compound & symmetry & system & theory & remark & result & experimental value \\
\hline
SrRu₂Ga₃ & P6/mmm & - & PBEsol+DMFT & - & largest lasting moment of a d shell in the paramagnet 0.188 μB; largest instantaneous moment of a d shell 1.453 μB; mass enhancement of the quasiparticles 1.243 & - \\
Cd₆Te₅Se & Cm & biaxial ε_∥ = +2.25%, (010) plane & HSE & without LO-TO splitting & highest zone-center phonon frequency 162 cm-1 & - \\
HfAl₂Mn₃ & P4/mmm & - & HISS & - & computed band gap 0.00 eV & - \\
TaCoRh₂ & P4/mmm & - & HSE & - & lowest optical phonon at the zone centre (negative if imaginary) 133.3 cm⁻¹ & - \\
K₂HgSnSe₄ & I4̄2m & external pressure of 1 GPa & r²SCAN+SOC & - & volume 27.9 Å³/atom & K2HgSnSe4 (I-42m) at ambient pressure: volume = 28.27 Å³/atom (diffraction) \\
CaB₂SiO₆ & R3̄ & +2% biaxial strain in (112̄0), no Poisson relaxation & MACE-MPA-0 (machine-learned potential) & - & energy relative to the unstrained cell 7.725 meV/atom; mean in-plane stress, positive in tension 6.096 GPa & - \\
CdY₂ScC & P4/mmm & - & r²SCAN+SOC & - & formation energy -0.53 eV/atom & - \\
MgCu4P2 & P42/mnm & -2.4% biaxial strain in the (001) plane & HSE03 & - & computed band gap 0.00 eV & - \\
Au2ZnSiSe4 & I-4 & - & GGA-PBEsol & - & formation energy -0.22 eV/atom & - \\
Sr₂PtH₄ & I4/mmm & +2% biaxial strain in (001), no Poisson relaxation & r²SCAN & - & lowest optical phonon at the zone centre (negative if imaginary) 76.47 cm⁻¹ & - \\
Ga2AlN3 & P3m1 & +2% uniaxial strain along [0001] & WC & - & computed band gap 2.18 eV & Ga2AlN3 (alloy, P63mc): band gap = 4.09 eV (film, photoluminescence peak) \\
Hg2SnSiP4 & I-4 & - & DFT-LDA & - & volume 22.5 Å³/atom & - \\
MgHgZnCdTe4 & Cm & - & GGA-PBEsol & - & volume 32.4 Å³/atom & - \\
Al₂CN₂O₂ & P6₃/mmc & - & r²SCAN & - & lowest optical phonon at the zone centre (negative if imaginary) 17.71 cm⁻¹; mean electronic relative permittivity 3.233; long-wavelength refractive index (mean over directions) 1.798; birefringence (extraordinary less ordinary index) 0.211 & - \\
Pd₂Cl₃F₅ & Cm & - & r²SCAN & - & density 4.263 g/cm³; mean distance to the nearest neighbour 2.024 Å; lattice constant a 9.479 Å; lattice constant b 6.788 Å; lattice constant c 6.800 Å; β of the conventional cell 132.5 ° & - \\
Al₄PAs₂Sb & P4̄2m & - & PET-OMAD-S (machine-learned potential) & - & bulk modulus 66 GPa & - \\
Sr₂AuP & R3̄m & - & M06-SX & - & volume 32.1 Å³/atom & - \\
CsKCd2P2 & C2/m & - & GGA-PBEsol & - & volume 29.3 Å³/atom & - \\
ScInN₂ & R3̄m & biaxial ε_∥ = +1.6%, (0001) plane & rSCAN & - & computed smallest direct gap 2.697 eV & - \\
Fe6MnPdB4 & Amm2 & - & GGA-PBEsol & - & formation energy -0.29 eV/atom & - \\
Ca₂Sn₃Zn & P1 & - & HISS & doubtful: this method may have relaxed the cell to another structure than the given one & density of states within about 0.4 eV of the Fermi level 0.301 states/eV per atom & - \\
Ba₄SSe₃ & P4/mmm & - & GGA-PBEsol & - & lowest optical phonon at the zone centre (negative if imaginary) 37.30 cm⁻¹; mean electronic relative permittivity 5.380; mean linear thermal expansion coefficient at 300 K 13.94 10⁻⁶/K; thermal expansion coefficient across the c axis at 300 K 14.56 10⁻⁶/K; thermal expansion coefficient along the c axis at 300 K 12.70 10⁻⁶/K; mean Grüneisen parameter at 300 K 1.475 & - \\
Ba2Ga & I4/mmm & - & vdW-DF2 & - & volume 46.3 Å³/atom & - \\
Ca₃VN₃ & Cmcm & - & r²SCAN & - & computed smallest direct gap 1.260 eV & - \\